ZrSe2 [Pca21], (100) surface, 10.0 Å film by PBEsol -> electron affinity 3.31 eV; vs expt.: ZrSe2 (P-3m1): electron affinity = 5.02 eV ((001) face, photoemission threshold minus known band gap)
VNiGa [I4mm] by r²SCAN -> computed band gap 0.00 eV